Computed values

With r2SCAN, we obtain for Lu2Zr2Se7 (space group Fd-3m) an atomic volume of 26.6 Å3/atom. With HSE06, we obtain for MnFe2 (space group Cmcm) (-2.4% equibiaxial strain in (100)) an atomic volume of 9.5 Å3/atom. With r²SCAN+D3(BJ)-ATM+SOC, we obtain for Pt6MgAl (space group Fm-3m) an atomic volume of 14.8 Å3/atom. Calculations on SrNiZnAl2 (space group I4mm) with optB88-vdW yield an atomic volume of 19.5 Å3/atom. With PBEsol, we obtain for Ca2ScN3 (space group Immm) an atomic volume of 13.4 Å3/atom. Calculations on K2FBr (space group R-3m) with SG4 yield an atomic volume of 26.7 Å3/atom. Calculations on AlInGa2O4F4 (space group Amm2) with vdW-DF2 yield an atomic volume of 13.1 Å3/atom. Calculations on Ti7Au (space group P4/mmm) with mBEEF yield an atomic volume of 16.9 Å3/atom. Calculations on SrGa4O7 (space group C2/c) (+0.75% uniaxial deformation along [010]) with r2SCAN yield an atomic volume of 14.3 Å3/atom. Experiment gives unstrained SrGa4O7 (C2/c) a volume of 14.11 Å³/atom (diffraction). Calculations on AlIn3P3Sb (space group Pm) (-1.2% uniaxial deformation along [100]) with r²SCAN+SOC yield an atomic volume of 26.3 Å3/atom. With SOGGA, we obtain for Sn3Ge3Se3STe2 (space group Cm) an atomic volume of 24.6 Å3/atom. With PET-OMat-S (machine-learned potential), we obtain for Cd2OTe (space group I-42d) (+3% equibiaxial strain in (001)) an atomic volume of 24.9 Å3/atom. With PBEsol, we obtain for LaPdGeC (space group P4/nmm) an atomic volume of 17.9 Å3/atom. Calculations on Sn3Ge3Si2 (space group P3m1) with LDA yield an atomic volume of 25.2 Å3/atom. With vdW-DF3-opt1, we obtain for YHfNbO6 (space group P-31c) an atomic volume of 13.0 Å3/atom. Calculations on Pb2GeSn (space group Pmm2) with PET-OMAD-S (machine-learned potential) yield an atomic volume of 34.8 Å3/atom. Calculations on 1T-germanium disulfide with r²SCAN+D3(BJ) yield an atomic volume of 19.6 Å3/atom. Measurements on GeS2 (I-42d) find a volume of 22.88 Å³/atom (diffraction). Calculations on CsRbGe2F6 (space group Pm) with r2SCAN yield an atomic volume of 21.3 Å3/atom. Calculations on ZnMoPt6 (space group P4/mmm) with optB86b-vdW yield an atomic volume of 15.1 Å3/atom. With HSE06, we obtain for VMoSi4C6 (space group P3m1) an atomic volume of 10.8 Å3/atom. With r2SCAN, we obtain for Mg2SeTe (space group R-3m) an atomic volume of 23.3 Å3/atom. Calculations on Ta4CoSi (space group I422) (-1.6% uniaxial deformation along [110]) with HSE06 yield an atomic volume of 15.5 Å3/atom. Calculations on Mg4TeS2Se (space group Pmm2) with r2SCAN yield an atomic volume of 26.0 Å3/atom. Calculations on quicklime (space group P4_2/mnm) with r²SCAN+SOC yield an atomic volume of 18.3 Å3/atom. In the lab, CaO (Fm-3m) shows a volume of 13.97 Å³/atom (293 K, diffraction). Calculations on Cd3ZnSe4 (space group R3m) (at 1 GPa) with Stillinger-Weber (force field) yield an atomic volume of 25.9 Å3/atom. Calculations on Mg3InN (space group Pm-3m) with PET-OMAD-S (machine-learned potential) yield an atomic volume of 16.6 Å3/atom. Calculations on Ta3ZrTi2N6 (space group P4/mmm) with HSE06 yield an atomic volume of 10.4 Å3/atom. Calculations on Li2CdGeSe2Te2 (space group Fmm2) (-1% biaxial strain in the (010) plane) with PET-OMat-S+D3(BJ) (machine-learned potential) yield an atomic volume of 26.4 Å3/atom. Calculations on TeO3 (space group R-3c) with PBEsol yield an atomic volume of 11.5 Å3/atom. Experiment gives it a volume of 11.27 Å³/atom (diffraction). Calculations on LaAuSn (space group P6_3mc) (-2% equibiaxial strain in (0001)) with PBEsol yield an atomic volume of 24.9 Å3/atom. With PBEsol, we obtain for K2MgZnF6 (space group Fm-3m) an atomic volume of 13.0 Å3/atom. With HISS, we obtain for In2Ga2AlP5 (space group I-4m2) an atomic volume of 22.0 Å3/atom.